CdPbSe₂ [P4/mmm] was studied in r²SCAN, where its a-axis lattice constant equals 4.206 Å, its c-axis lattice parameter equals 5.947 Å, its calculated density equals 7.536 g/cc and its average nearest-neighbor distance equals 2.974 Å.
Within r²SCAN, Cs2BaZn2Se4 [C2/m] is found to have an a-axis lattice constant of 17.07 Å, a unit-cell parameter b of 4.355 Å, a c-axis lattice parameter of 8.744 Å, a calculated density of 4.685 g/cc, an average nearest-neighbor distance of 2.786 Å and an interaxial angle β in the conventional cell of 112.1 °.
CoAu₂In₂ [P3m1] was studied in PBEsol, where its a-axis lattice constant equals 4.416 Å, its c-axis lattice parameter equals 5.502 Å, its calculated density equals 12.20 g/cc and its average nearest-neighbor distance equals 2.676 Å.
Within r²SCAN, Cd₄SSe₂Te [R3m] is found to have an a-axis lattice constant of 4.364 Å, a c-axis lattice parameter of 42.83 Å, a calculated density of 5.410 g/cc, an average nearest-neighbor distance of 2.638 Å, a shortest Cd nearest-neighbour distance of 2.537 Å and a d_max from Cd to its first coordination shell of 2.827 Å.
Within r²SCAN, Sn3Ge5 [Cm] (+1% biaxial strain in the (001) plane) is found to have an a-axis lattice constant of 15.96 Å, a unit-cell parameter b of 4.284 Å, a c-axis lattice parameter of 7.330 Å, a calculated density of 5.400 g/cc, an average nearest-neighbor distance of 2.546 Å and a shortest Ge nearest-neighbour distance of 2.489 Å.
BaCaBeSb₂ [Cmc2₁] (+0.8% biaxial strain in the (100) plane) was studied in r²SCAN, where its a-axis lattice constant equals 4.533 Å, its unit-cell parameter b equals 18.12 Å, its c-axis lattice parameter equals 7.417 Å, its calculated density equals 4.687 g/cc, its average nearest-neighbor distance equals 2.922 Å and its shortest Sb nearest-neighbour distance equals 2.654 Å.
CaY₂O₄ [Cmcm] was studied in r²SCAN, where its a-axis lattice constant equals 3.299 Å, its unit-cell parameter b equals 10.99 Å, its c-axis lattice parameter equals 10.88 Å, its calculated density equals 4.744 g/cc and its average nearest-neighbor distance equals 2.251 Å.
Measurements on GeP (I4mm) find a = 3.544, c = 5.581 Å (tetragonal high-pressure phase (distorted NaCl), quenched, X-ray precession photographs) and a density of 4.9 g/cm³ (tetragonal high-pressure phase (distorted NaCl), quenched, X-ray density). Within r²SCAN, tetragonal GeP is found to have an a-axis lattice constant of 3.539 Å, a c-axis lattice parameter of 5.698 Å, a calculated density of 4.820 g/cc, an average nearest-neighbor distance of 2.377 Å and a P–neighbour distance averaged over the 5 closest atoms of 2.513 Å.
When CoSi2 (cubic, Fm-3m) is measured, the density is 4.94 g/cm³ (theoretical density). CoSi₂ [I4/mcm] was studied in r²SCAN, where its a-axis lattice constant equals 5.434 Å, its c-axis lattice parameter equals 4.804 Å, its calculated density equals 5.389 g/cc, its average nearest-neighbor distance equals 2.372 Å, its shortest Si nearest-neighbour distance equals 2.372 Å and its d_max from Si to its first coordination shell equals 2.436 Å.
Co₅Al₄Ge [P4/mmm] (+0.5% uniaxial strain along [001]) was studied in r²SCAN, where its a-axis lattice constant equals 2.845 Å, its c-axis lattice parameter equals 14.17 Å, its calculated density equals 6.881 g/cc, its average nearest-neighbor distance equals 2.448 Å, its shortest Co nearest-neighbour distance equals 2.437 Å and its d_max from Co to its first coordination shell equals 2.890 Å.
Within r²SCAN, Si₄Ge₃Sn [Pm] is found to have an a-axis lattice constant of 6.587 Å, a unit-cell parameter b of 3.984 Å, a c-axis lattice parameter of 6.927 Å, a calculated density of 4.100 g/cc, an average nearest-neighbor distance of 2.411 Å and an interaxial angle β in the conventional cell of 90.03 °.
CsSnFBr2 [P21/m] (at 1.5 GPa) was studied in HSE06, where its a-axis lattice constant equals 8.426 Å, its unit-cell parameter b equals 4.356 Å, its c-axis lattice parameter equals 8.573 Å, its calculated density equals 4.762 g/cc, its average nearest-neighbor distance equals 2.611 Å and its shortest Br nearest-neighbour distance equals 2.971 Å.
Within r²SCAN, Na₂PbI₄ [Cmmm] is found to have an a-axis lattice constant of 9.139 Å, a unit-cell parameter b of 13.03 Å, a c-axis lattice parameter of 4.599 Å, a calculated density of 4.613 g/cc, an average nearest-neighbor distance of 3.244 Å and a shortest Na nearest-neighbour distance of 3.242 Å.
Experimentally, unstrained MnCo2Ge (Fm-3m) has a = 5.749 Å. full-Heusler MnCo₂Ge (-0.8% uniaxial strain along [111]) was studied in r²SCAN, where its a-axis lattice constant equals 5.677 Å, its calculated density equals 8.911 g/cc, its average nearest-neighbor distance equals 2.441 Å, its shortest Mn nearest-neighbour distance equals 2.444 Å, its d_max from Mn to its first coordination shell equals 2.463 Å and its mean ε_trans equals 0.179 %.
Measurements on InFeO3 (P63/mmc) at ambient pressure find a = 3.326, c = 12.191 Å (298 K, synchrotron X-ray powder diffraction). Within r²SCAN, hexagonal InFeO3 [P63/mmc] (at 9 GPa) (remark: not the ground state) is found to have an a-axis lattice constant of 3.311 Å, a c-axis lattice parameter of 11.97 Å, a calculated density of 6.389 g/cc, an average nearest-neighbor distance of 1.986 Å, a shortest Fe nearest-neighbour distance of 1.912 Å and a d_max from Fe to its first coordination shell of 1.970 Å.
Within r²SCAN, Sn₂Ge₃ [Imma] is found to have an a-axis lattice constant of 4.262 Å, a unit-cell parameter b of 4.276 Å, a c-axis lattice parameter of 30.33 Å, a calculated density of 5.471 g/cc and an average nearest-neighbor distance of 2.572 Å.
Au₃InSb₂ [I4/mmm] was studied in r²SCAN, where its a-axis lattice constant equals 3.983 Å, its c-axis lattice parameter equals 17.50 Å, its calculated density equals 11.36 g/cc and its average nearest-neighbor distance equals 2.782 Å.
Within r²SCAN, WMoPt₄ [P4/mmm] (+2.4% uniaxial strain along [001]) is found to have an a-axis lattice constant of 2.739 Å, a c-axis lattice parameter of 12.32 Å, a calculated density of 19.04 g/cc, an average nearest-neighbor distance of 2.739 Å, a shortest W nearest-neighbour distance of 2.739 Å and a d_max from W to its first coordination shell of 2.755 Å.
Within r²SCAN, Li₂CdI₄ [P4̄2m] (+1.2% biaxial strain in the (001) plane) is found to have an a-axis lattice constant of 6.527 Å, a c-axis lattice parameter of 6.164 Å, a calculated density of 4.009 g/cc, an average nearest-neighbor distance of 2.787 Å, a shortest I nearest-neighbour distance of 2.782 Å and a d_max from I to its first coordination shell of 2.820 Å.
Within r²SCAN, Mg₃ScAg₄ [P4/mmm] is found to have an a-axis lattice constant of 4.720 Å, a c-axis lattice parameter of 6.671 Å, a calculated density of 6.137 g/cc and an average nearest-neighbor distance of 2.883 Å.
Within r²SCAN, In₂GaAlO₆ [P6̄m2] (at 10 GPa) is found to have an a-axis lattice constant of 3.245 Å, a c-axis lattice parameter of 11.79 Å, a calculated density of 6.523 g/cc, an average nearest-neighbor distance of 1.931 Å, a shortest O nearest-neighbour distance of 1.837 Å and a d_max from O to its first coordination shell of 2.152 Å.
TiPt₂S₃Se₃ [Cm] (-0.75% biaxial strain in the (001) plane) was studied in r2SCAN+D3(BJ), where its a-axis lattice constant equals 17.88 Å, its unit-cell parameter b equals 3.547 Å, its c-axis lattice parameter equals 5.783 Å, its calculated density equals 6.985 g/cc, its average nearest-neighbor distance equals 2.408 Å and its shortest S nearest-neighbour distance equals 2.324 Å.
Within r²SCAN, AlB₂N₂P [I4̄m2] (-3% uniaxial strain along [110]) is found to have an a-axis lattice constant of 2.948 Å, a c-axis lattice parameter of 12.73 Å, a calculated density of 3.231 g/cc, an average nearest-neighbor distance of 1.763 Å, a shortest B nearest-neighbour distance of 1.706 Å and a d_max from B to its first coordination shell of 1.899 Å.
In₂Au₂Sn [P3̄m1] was studied in r²SCAN, where its a-axis lattice constant equals 4.567 Å, its c-axis lattice parameter equals 6.583 Å, its calculated density equals 10.37 g/cc and its average nearest-neighbor distance equals 2.821 Å.